{"compound": "NbO6Ti2", "space_group": "P312, #149", "method": "SevenNet-l3i5 (machine-learned potential)", "G_Hill [GPa]": 64.98, "Hill-averaged Young's modulus [GPa]": 175.2, "elastic stiffness coefficient c11 [GPa]": 326.2, "elastic stiffness coefficient c12 [GPa]": 153.7, "elastic stiffness coefficient c13 [GPa]": 137.4, "elastic stiffness coefficient c33 [GPa]": 242.4}
{"compound": "BiSe2", "space_group": "P-1", "system": "at 4 GPa", "method": "GAM", "remark": "doubtful: the gap is so narrow that the bands may be inverted", "orientationally averaged effective hole mass (harmonic average) [m_e]": 0.210}
{"compound": "Mg2Rh4Si3SnY2", "space_group": "P-1, #2", "system": "P-1 site ordering, fraction of unlike pairs = 42%", "method": "r²SCAN+SOC", "mean density of states in a window of roughly ±0.4 eV centred on EF [states/eV per atom]": 0.421}
{"compound": "Pt4Au2Se3S3", "space_group": "P3m1", "method": "r²SCAN", "crystal density [g cm⁻³]": 10.87, "mean distance to the closest neighbouring atom [Å]": 2.450, "unit-cell parameter a [Å]": 7.252, "unit-cell parameter c [Å]": 5.056, "average distance from the Au site to its 6 nearest neighbors [Å]": 2.801}
{"compound": "Ba2LaBiO6", "space_group": "C2/m", "method": "r²SCANh", "theoretical band gap [eV]": 3.33, "experiment": "band gap = 1.6 eV (optical absorption)"}
{"compound": "WAs", "space_group": "Cmcm", "method": "LDA", "mean density of states in a window of roughly ±0.4 eV centred on EF [states/eV per atom]": 0.559}
{"compound": "C5H8O3", "space_group": "C2/c", "method": "HSE06+D3", "electron band mass [m_e]": 3.11}
{"compound": "AlGaN2", "space_group": "P3m1, #156", "method": "LDA (VWN)", "theoretical minimum direct energy gap [eV]": 2.896}
{"compound": "C10H2Cl2O2S2", "space_group": "C2/c, #15", "method": "HSE06+D3", "theoretical band gap [eV]": 1.80}
{"compound": "Mn2FePtNi2", "space_group": "P4mm", "method": "PBEsol+SOC", "net spin moment [μ_B/atom]": 1.94}
{"compound": "Cu2GaMn", "space_group": "Fm-3m, #225", "system": "initially I4/mmm", "method": "MACE-MPA-0 (machine-learned potential)", "incompressibility [GPa]": 113}
{"compound": "F6Mn2Pb", "space_group": "P-31m, #162", "system": "ferromagnetic", "method": "optB88-vdW", "net spin moment [μ_B/atom]": 1.11}
{"compound": "In2BiSb", "space_group": "P21/m", "system": "+0.75% biaxial strain in the (100) plane", "method": "MACE-MPA-0 (machine-learned potential)", "volume per atom [Å³ per atom]": 31.6}
{"compound": "Ru", "space_group": "Fm-3m", "method": "HSE06", "volume per atom [Å³ per atom]": 13.3, "experiment": "Ru (P63/mmc): volume = 13.57 Å³/atom (diffraction)"}
{"compound": "AuIn5Sc", "space_group": "P4/mmm, #123", "system": "-3% axial strain along [001] at fixed cross-section", "method": "WC", "mean density of states in a window of roughly ±0.2 eV centred on EF [states/eV per atom]": 0.440}
{"compound": "Fr8SnTe8Zr", "space_group": "Amm2, #38", "method": "HSE06", "volume per atom [Å³ per atom]": 54.3}